DFT results

PbBeSb2 (I-42d), under biaxial strain of -1% in the (100) plane; r²SCAN; volume 29.0 Å3/atom
PdMnSr4O6 (C2/m); LDA; density of states within about 0.4 eV of the Fermi energy 0.176 states/eV per atom; spin polarization near the Fermi level -26.99 %; largest on-site spin moment 3.213 Bohr magnetons
PbLaKF6 (P3); HSE; heat of formation -3.41 eV per atom
ordered PbBe2S1.5Se1.5 (P3m1); GGA-PBEsol; lowest optical-branch frequency at the BZ center (negative for an imaginary mode) -31.79 cm⁻¹
CsBr (P63/mmc); HSE; computed energy gap 5.44 eV [measured: CsBr (Pm-3m): band gap 7.3 eV]
ordered Rb0.5Cs0.5ZnAs (P-3m1); LDA; electron effective mass m* 0.05 m₀
Ca2Ta2O7 (P-1); r²SCAN+rVV10; volume 14.6 Å3/atom [measured: Ca2Ta2O7 (Fd-3m): volume 12.67 Å³/atom (diffraction)]
Sn2Hg3Se4Te (R3m); GGA-PBEsol; volume 25.0 Å3/atom